DFT results

## Ti6Tl2O in I4/mmm, #139
DFT-r2SCAN results
incompressibility: 126 GPa

## Ga2AlAsTe3 in P2221, #17
DFT-r2SCAN results
incompressibility: 41 GPa

## Ca5Si2N6 in C2/m, #12
DFT-r2SCAN results
incompressibility: 104 GPa

## Mg4In5Ga in P-1
r2SCAN+rVV10 results
incompressibility: 50 GPa

## PdAl3 in P21/m, #11
DFT-r2SCAN results
incompressibility: 113 GPa

## La2PtCu3 in Fmmm, #69
DFT-r2SCAN results
incompressibility: 84 GPa

## Y2Ru5Ga9 in I4/mmm, #139
DFT-r2SCAN results
incompressibility: 152 GPa

## Mn7InN2 in Fm-3m
DFT-r2SCAN results
incompressibility: 122 GPa

## Sc4C2S in Cmcm, #63
r2SCAN+rVV10 results
incompressibility: 123 GPa

## Cu2CdSiTe3S in Cm, #8
r2SCAN+rVV10 results
incompressibility: 62 GPa

## Hf4Zr6Ga3Sb3 in P-62m, #189
DFT-PBEsol results
incompressibility: 124 GPa

## Sr16Mn7HfMo8O48 in P-1, #2
r2SCAN+U results
incompressibility: 138 GPa

## Ir2B3 in P63/mmc, #194
DFT-r2SCAN results
incompressibility: 301 GPa

## Ca2Si5N8 in Cc, #9
r2SCAN+rVV10 results
incompressibility: 177 GPa

## scheelite-type sodium dysprosium tungstate in I-4, #82
DFT-r2SCAN results
incompressibility: 88 GPa

## GeIrO4 in Cmmm, #65
DFT-r2SCAN results
incompressibility: 267 GPa

## Ca2CuZn2P3 in P63/mmc
DFT-r2SCAN results
incompressibility: 77 GPa

## gallium fluoride in R-3c, #167
r2SCAN+U results
incompressibility: 43 GPa
lab value: bulk modulus = 28 GPa (powder, angle-dispersive X-ray diffraction up to 10 GPa)

## Fe8Al3 in C2/m, #12
DFT-r2SCAN results
incompressibility: 149 GPa

## Ca5MnO6 in C2/m, #12
r2SCAN+U results
incompressibility: 122 GPa

## Ba7Al10 in R-3m, #166
DFT-r2SCAN results
incompressibility: 32 GPa

## YSc2Mg2 in I4/mmm, #139
DFT-r2SCAN results
incompressibility: 49 GPa

## Tl2ZnSnS4 in I-42m, #121
r2SCAN+rVV10 results
incompressibility: 36 GPa

## Zr10In3Sb3 in P-62m, #189
DFT-r2SCAN results
incompressibility: 110 GPa